Crystal & Symmetry & Case & Theory & Remark & Result & observed \\
\hline
CaSiBr & P3̄m1 & - & r²SCAN+rVV10 & - & volumetric mass density 3.16 g/cm3; energy above the convex hull of competing phases 53 meV per atom; cohesive energy 4.16 eV per atom; density of states at the Fermi level 0.07 per eV per atom & - \\
RbVTeO6 & P1 & - & r²SCAN & - & average volume per atom 14.1 Å³ per atom & - \\
ThAuSn & P3m1 & - & r²SCAN & - & average volume per atom 26.0 Å³ per atom & - \\
Pt₃Nb₅ & Fmmm & - & r²SCAN & - & formation energy per atom -0.52 eV per atom & - \\
Cs2MgSnH6 & Fm-3m & - & a calculation of effective masses (r²SCAN on HSE06's structure, without spin-orbit coupling) & - & energy separation between the VBM and the opposite-spin valence band edge 0.00 eV; average effective mass of the heavier carrier (r2SCAN) 0.46 m₀ & - \\
TaAlO₄ & C2/m & - & DD-r²SCANH with spin-orbit coupling & - & calculated band-gap energy 7.10 eV & - \\
Sn₃S₄ & R3̄m & - & r²SCAN+rVV10 & - & net magnetic moment μ 0.00 Bohr magnetons per atom & - \\
Au₂SrSi₂ & I4/mmm & - & r²SCAN & - & ρ(300 K) for 8 nm × 8 nm wire from r2SCAN 27.0 μΩ cm & - \\
Zn₂PdMg & Fm3̄m & - & r²SCAN, for the best-conducting or the mean polarisation & - & first plasmon energy E_p (best-conducting or mean polarisation) 12.98 eV & - \\
Na₂KB₃O₆ & P2₁/c & - & r²SCAN & - & volumetric mass density 2.49 g/cm3; energy above the convex hull of competing phases 14 meV per atom; cohesive energy 5.65 eV per atom & - \\
Ir₂ThSi₂ & P4/nmm & - & r²SCAN & - & volumetric mass density 12.89 g/cm3; energy above the convex hull of competing phases -95 meV per atom; cohesive energy 7.07 eV per atom; density of states at the Fermi level 0.53 per eV per atom & - \\
K2Pt2B & Fd-3m & wavelength: 633, thickness: 10 & PBEsol, for the best-conducting or the mean polarisation & above a zero of ε1 at 0.61 eV that is too damped to count & first plasmon energy E_p (best-conducting or mean polarisation) 8.55 eV & - \\
ZrBaB₂O₆ & Pmn2₁ & - & r²SCAN & - & average volume per atom 13.6 Å³ per atom & ZrBaB2O6 (R3c): volume 13.07 Å³/atom (diffraction) \\
IrTe2 & P-3m1 & - & r²SCAN+rVV10 & - & net magnetic moment μ 0.00 Bohr magnetons per atom & - \\
HgBaTeS & Cmc2₁ & - & vdW-DF-cx & - & formation energy per atom -1.15 eV per atom & - \\
AlCaLiN₂ & P3m1 & - & HSE & - & calculated lowest direct bandgap 3.40 eV & - \\
LiBO₂ & P4₁2₁2 & - & r²SCAN & - & average volume per atom 7.2 Å³ per atom & LiBO2 (P21/c): volume 9.26 Å³/atom (diffraction) \\
BaPbSn & P3m1 & - & r²SCAN & - & net magnetic moment μ 0.00 Bohr magnetons per atom & - \\
BiHg2F5 & Pmc21 & - & r²SCAN & - & net magnetic moment μ 0.00 Bohr magnetons per atom & - \\
Zr₅Cu₃Te₁₂ & P2/m & - & r²SCAN & - & calculated band-gap energy 0.00 eV & - \\
CuLa₂ & P6₃/mmc & - & GGA-PBEsol & - & formation energy per atom 0.12 eV per atom & - \\
NbSBr & R3m & - & r²SCAN+D4 & - & calculated band-gap energy 0.61 eV & - \\
Rb2CuAlSb2 & Pmmn & - & HSE & - & calculated band-gap energy 0.60 eV & - \\
Zn₂LiBS₄ & Pmn2₁ & - & r²SCAN & - & volumetric mass density 3.31 g/cm3; energy above the convex hull of competing phases 11 meV per atom; cohesive energy 3.76 eV per atom & - \\